PBEsol predicts that Ti2V2C3 (R-3m) has an incompressibility of 244 GPa.
r2SCAN predicts that Mg2Cd3TeS4 (C2) has an incompressibility of 55 GPa.
r2SCAN+U gives Ba2VO4 (P2_1/c) an incompressibility of 69 GPa.
Experimentally, TaN (P-6m2) has a bulk modulus of 369 GPa (powder, synchrotron XRD in a diamond anvil cell to 41 GPa). r2SCAN predicts that θ-TaN (P-6m2) has an incompressibility of 361 GPa.